DFT results

Formula; Symmetry; System; Theory; Remark; Result
Sm₂₃Mg₄Pt₇; P6₃mc, hexagonal; -; r2SCAN meta-GGA; -; "shear elastic modulus 22 GPa; E 58 GPa"
TlTi6O4N4; Pmmn; -; r2SCAN meta-GGA; -; E_form -2.30 eV atom⁻¹
MnRh2ZnSb; P4/nmm; -; r2SCAN meta-GGA; the magnetic order is undecided; net spin moment 0.92 Bohr magnetons per atom
ThGe; Fm-3m; -; r2SCAN meta-GGA; -; E_form -0.91 eV atom⁻¹
TlBi7Ga15IrO36; P1; -; r2SCANh; -; ρ_calc 7.44 g/cc
CaGe₂As₂; R3̄m, rhombohedral; -; r2SCAN+rVV10; -; average volume per atom 22.2 Å³/atom
Ca10V6O25; P-6; -; r2SCAN meta-GGA; -; net spin moment 0.00 Bohr magnetons per atom
PtSbP; P2₁3, cubic; -; HSE06 hybrid DFT; -; E_form -0.65 eV atom⁻¹
chalcopyrite InAlAs2; I-42d; -; r2SCAN+rVV10; -; "ρ_calc 4.81 g/cc; decomposition energy (negative if stable) 0 meV per atom; atomisation energy per atom 3.61 eV atom⁻¹"
Fe3Ni5Si; P4/mmm; -; r2SCAN meta-GGA; -; E_form -0.16 eV atom⁻¹
Ba₂LuSi₂O₂Se₄F₃; P4/mmm, tetragonal; -; an estimate of Ce³⁺'s light (PBEsol ΔSCF and a learned potential's force constants, scaled to measurement); -; estimated Ce³⁺ 5d–4f photoluminescence (PL) energy 2.44 eV
Li₂Cu₂SiTe₄; Pnma, orthorhombic; hydrogen at an interstitial site; r2SCAN, against HSE06's band edges; -; "E_C − E_D 0.91 eV; acceptor ionisation energy (E_A − E_V) 0.37 eV; min(E_T − E_V, E_C − E_T) for the deepest defect level 0.37 eV; ΔE_form(H_i, q = +1) at the VBM 1.28 eV"
Ba8IrV15O40(SeO3)8; Pm; -; r2SCAN meta-GGA; -; "ρ_calc 4.58 g/cc; decomposition energy (negative if stable) 28 meV per atom; atomisation energy per atom 5.32 eV atom⁻¹"
BaSrBe₄N₄; P4/nbm, tetragonal; -; HSE06 hybrid DFT; -; "calculated lowest direct bandgap 2.68 eV; calculated fundamental gap including spin–orbit effects 2.66 eV"
Ba₂CrS₄; P2₁/m, monoclinic; -; r2SCAN meta-GGA; -; compression modulus 32 GPa
CdBe₃S₄(403̄); P2₁, monoclinic; -; r2SCAN+rVV10; -; valence band maximum below the vacuum level 6.66 eV
GdY₂Sc₂ZrO₁₂; Cm, monoclinic; -; r2SCAN meta-GGA; -; average volume per atom 12.1 Å³/atom
LaFeSi₂; Cmcm, orthorhombic; -; r2SCAN meta-GGA; -; compression modulus 96 GPa
YAlS₃; C2/c, monoclinic; -; HSE06 hybrid DFT; -; "calculated lowest direct bandgap 3.71 eV; calculated fundamental gap including spin–orbit effects 3.35 eV"
PtReN₂; P6̄m2, hexagonal; -; r2SCAN meta-GGA; -; average volume per atom 11.1 Å³/atom
La₂AgSbO₆; P2₁/c, monoclinic; -; r2SCAN meta-GGA; -; net spin moment 0.00 Bohr magnetons per atom
ScWN₃; R3c, rhombohedral; -; HSE06 hybrid DFT; -; calculated energy gap 2.44 eV
Ag2CuPS4; I-42m; -; HSE06 hybrid DFT; -; average volume per atom 20.4 Å³/atom
Pt₄Ge(010); Cmmm, orthorhombic; -; r2SCAN meta-GGA; -; vacuum work function 5.22 eV